With DFT (LDA), we obtain for Ti2MoTl (P4/mmm) a density ρ of 9.85 g cm⁻³, an E_hull (compound itself excluded from the hull) of -51 meV atom⁻¹ and a total density of states (TDOS) at EF of 0.84 per eV per atom.

With DFT (PBEsol), we obtain for the (101) surface of Nb4FeP (P4/mcc) (no spin) a specific surface energy of 2.50 J m⁻².

Calculations on the (001) ThSiTe surface (I4/mmm) with r²SCAN+rVV10 yield a work function φ of 5.09 eV.

With DFT (r2SCAN), we obtain for VRu3 (P63/mmc) a magnetic moment of 0.08 μB/atom.

Calculations on Ag2HgSnTe2S2 (C2) with r²SCAN+rVV10 yield a magnetic moment of 0.00 μB/atom.

Calculations on thortveitite-type Mg2As2O7 with DFT (r2SCAN) yield a B0 of 116 GPa.

With PBEsol+DMFT at 600 K with a fixed double counting, paramagnetic, we obtain for ZrFeSi (Pnma) an energy gap from paramagnetic DMFT of 0.0 eV, an effective mass enhancement from dynamical mean-field theory of 2.91, a DMFT electronic specific heat coefficient per formula unit of 35.9 mJ/(mol K²), a largest DMFT instantaneous on-site magnetic moment (z component) of 2.11 Bohr magnetons and a long-lived local magnetic moment (DMFT) of 1.36 Bohr magnetons.

With DFT (r2SCAN), we obtain for the (11-22) surface of YPt2B (P6222) a work function φ of 4.12 eV.

With DFT (r2SCAN), we obtain for the (11-1) Ti3SnO8 surface (P2) a specific surface energy of 1.18 J m⁻².

With r²SCANh, we obtain for SrCa2N2 (P-3m1) an average volume per atom of 18.4 Å3/atom.

Calculations on CaSeO3 (P21) with diffusion Monte Carlo on cohesion (with LDA's fixed nodes, against r²SCAN) yield a cohesive energy correction ΔE_coh from diffusion quantum Monte Carlo of -0.12 eV atom⁻¹.

Calculations on Ti2V3C4 (C2/m) with DFT (r2SCAN) yield an average volume per atom of 10.3 Å3/atom.

With r²SCAN+U, we obtain for RaCaFe4O7 (Cc) a density ρ of 5.38 g cm⁻³ and an E_hull (compound itself excluded from the hull) of 17 meV atom⁻¹.

Calculations on hexagonal La2O3 with r²SCAN+U yield a B0 of 122 GPa. In the lab, it shows a bulk modulus of 113 GPa (A-type hexagonal).

Calculations on TlFe(BO3)2 (R-3) with DFT (r2SCAN) yield a magnetic moment of 0.00 μB/atom.

Calculations on dolomite-type MgSn(BO3)2 with DFT (r2SCAN) yield an enthalpy of formation of -2.52 eV atom⁻¹.

With DFT (r2SCAN), we obtain for the (103) ZrCuSiAs surface (P4/nmm) a specific surface energy of 1.49 J m⁻².

Calculations on Zr4Co2In4Sn (P2/m) with DFT (r2SCAN) yield an enthalpy of formation of -0.41 eV atom⁻¹.

Calculations on PbZrO4 (Cmmm) with DFT (r2SCAN) yield a magnetic moment of 0.00 μB/atom.

With DFT (r2SCAN), we obtain for CdSb2O6 (P-31m) a density ρ of 6.49 g cm⁻³, an E_hull (compound itself excluded from the hull) of -47 meV atom⁻¹ and an E_coh of 4.12 eV atom⁻¹.

With the RPA on formation and cohesion (on r²SCAN's orbitals), we obtain for CaHfGeO5 (C2/c) a cohesive energy E_coh from ACFDT-RPA of 6.04 eV atom⁻¹ and a compound formation energy from RPA total energies of -3.04 eV atom⁻¹.

With QSGW with the vertex, we obtain for wurtzite GaP (P63mc) a lowest direct QP bandgap (QSGW incl. vertex correction) of 2.37 eV and a bandgap Eg (QSGW + vertex) of 2.37 eV. In the lab, GaP (P63mc) shows a band gap of 2.19 eV (nanostructure, film, 10 K, photoluminescence excitation).

With r²SCAN+rVV10, we obtain for the (100) beta-SeO2 surface (Pmc21) a specific surface energy of 0.43 J m⁻².

Calculations on Cs3Mg2F7 (I4/mmm) with DFT (r2SCAN) yield an average volume per atom of 16.9 Å3/atom.

Calculations on SnV3O8 (P1) with r²SCAN+U yield a density ρ of 5.34 g cm⁻³ and an E_hull (compound itself excluded from the hull) of 32 meV atom⁻¹.

Calculations on Sm3Mg2Al (P4/mmm) with DFT (r2SCAN) yield a density ρ of 5.33 g cm⁻³ and a total density of states (TDOS) at EF of 0.60 per eV per atom.

Calculations on NiO (Fm-3m) with r²SCAN+U+rVV10 yield an average volume per atom of 9.1 Å3/atom. When NiO (Fm-3m) is measured, the volume is 9.12 Å³/atom (diffraction).

With hybrid DFT (HSE06), we obtain for orthorhombic perovskite BaPbO3 a calculated band gap Eg of 0.50 eV.

With PBEsol+DMFT at 600 K with a fixed double counting, paramagnetic, we obtain for Mn5Al (P-3m1) (double counting: fixed, bands: pbesol, kelvin: 600) an energy gap from paramagnetic DMFT of 0.0 eV, a largest dynamically screened local magnetic moment along a single axis in the paramagnetic phase (DMFT) of 3.33 Bohr magnetons and a largest DMFT instantaneous on-site magnetic moment (z component) of 3.54 Bohr magnetons.

With r²SCAN+rVV10, we obtain for the (015) surface of Rb6Au2Se (Immm) a work function φ of 1.82 eV.

With DFT (r2SCAN), we obtain for the (10-12) Ir3Si2 surface (P-3m1) a specific surface energy of 2.28 J m⁻².

With DFT (r2SCAN), we obtain for Co2HfGa (Fm-3m) a density ρ of 11.14 g cm⁻³, an E_hull (compound itself excluded from the hull) of -72 meV atom⁻¹, an E_coh of 5.12 eV atom⁻¹ and a total density of states (TDOS) at EF of 0.24 per eV per atom.